First-principles data

A (001)-oriented surface of Fe3Ni2 [Immm, #71] (t_film = 6.6 Å) was studied in PBEsol, where its mean nearest-neighbor separation equals 2.399 Å, its distance between the top and bottom atomic planes of the slab equals 5.156 Å and its min. internuclear distance equals 2.378 Å.
FeTeSe [Pmn21, #31] was studied in PBEsol, where its ΔH_mix relative to FeTe2 (Pnnm) and FeSe2 (Pnnm) equals 24.76 meV/atom.
LaYBi2Se4 [P4/mmm, #123] was studied in PBE (remark: doubtful: the cell and its end members may not have kept one structure), where its ΔH_mix relative to LaY3Se4 (Pm-3m) and LaBi3Se4 (Pm-3m) equals 45.82 meV/atom.
Within r2SCAN, B_N (next to 6 Ti) in Ti2ZrCN2 [P3m1, #156] (25% B doping) is found to have a unit-cell edge length a of 3.147 Å, a cell parameter along the c axis of 7.695 Å, an average nearest-neighbor distance at the 6-coordinate dopant site of 2.241 Å and an atomic volume change ΔΩ/Ω_0 of 3.221 %.
Within PBE, neutral V_Se in Mg2Zn2S3Se [P3m1, #156] (32-atom supercell, elemental reference states) (remark: doubtful: it includes the strain energy of another functional's geometry) is found to have a defect formation enthalpy ΔH_f of 2.99 eV.
Within PBEsol, Ga3AlO6 [Cm, #8] is found to have a mean bond length at the Ga site for 4-fold coordination of 1.883 Å.
Within TPSS, neutral V_Cr in MoCr2Si6 [C222, #21] (36-atom host supercell) is found to have a computed energy of the lowest unoccupied state relative to the highest occupied state of 0.000 eV.
Within LDA, a (010)-oriented surface of AuCuSn2 [Imm2, #44] (t_film = 5.3 Å) is found to have an E_vac − E_F of 4.45 eV.
Neutral V_Sb (next to 1 S and 5 Te) in a sheet of Sb4S3Te3 (20-atom supercell, elemental reference states) was studied in r2SCAN+SOC (remark: doubtful: it includes the strain energy of another functional's geometry), where its defect formation enthalpy ΔH_f equals 0.78 eV.
Within SevenNet-0+D3(BJ) (machine-learned potential), a sheet of Sb4SSe3Te2 [Cm] (1 layer) is found to have an energy of cleavage of 0.40 J m⁻².
TiNbCN [P-6m2, #187] was studied in LDA (remark: doubtful: it includes the strain energy of another functional's geometry), where its ΔE_f equals -1.17 eV per atom.
Within HSE06@PBE, a (001)-oriented surface of GeSiO4 [P21, #4] (t_film = 7.0 Å) is found to have a computed direct band gap of 4.661 eV.
An atomically thin sheet of Hf2ZrSe4Te2 [C2/m, #12] (2-layer-thick film) was studied in LDA, where its E_vac − E_F equals 5.24 eV.
A sheet of Hf3SSe5 [Cm] (2 layers) was studied in PBE+D3(BJ), where its energy of cleavage equals 0.45 J m⁻².
Within r2SCAN, neutral O_i in MgCaO2 [R-3m, #166] (28-atom host supercell) is found to have a computed largest E_g near the Fermi energy of 4.946 eV and a computed energy of the lowest unoccupied state relative to the highest occupied state of 4.946 eV.
Sn_Al in a sheet of AlS (aluminium monosulfide) (sublattice concentration 1/18) was studied in PBEsol (remark: doubtful), where its cell spin magnetic moment equals 0.500 μB and its highest spin moment of any atom equals 0.013 μB.
WSi2 [Fmmm] was studied in LDA, where its average DOS within approximately ±0.4 eV of the Fermi level equals 0.139 states/eV per atom.
A (001)-oriented surface of CrB-type HfNi (t_film = 6.1 Å) was studied in PBE, where its surface formation energy equals 2.04 J m⁻².
Experiment gives Ge0.8Si0.2 (diamond, random alloy, Fd-3m) a band gap of 0.85 eV (300 K). Within PBEsol, Ge4Si [C2/m, #12] is found to have a computed bandgap energy of 0.31 eV.
double perovskite LiBa2ReO6 was studied in LDA, where its mean atomic volume equals 12.6 Å^3/atom.
Pt4SSe7 [Pm] was studied in r2SCAN+D3(BJ), where its unit-cell edge length a equals 5.221 Å, its lattice constant b equals 7.413 Å, its cell parameter along the c axis equals 6.421 Å, its density ρ equals 9.123 g/cc, its mean nearest-neighbor separation equals 2.475 Å and its angle between the a and c axes of the conventional cell equals 90.04 deg.
Within PBEsol, Nb_Hf in anatase hafnium dioxide [I41/amd, #141] (1-in-10 doping, with -0.5% equibiaxial strain parallel to (001)) (remark: doubtful) is found to have a substitution energy of 3.77 eV.
Within WC, Ti2HfCN2 [P-3m1, #164] is found to have an average DOS within approximately ±0.4 eV of the Fermi level of 0.323 states/eV per atom.
Fe9Co7 [Pm-3m, #221] was studied in PBEsol, where its unit-cell edge length a equals 5.602 Å.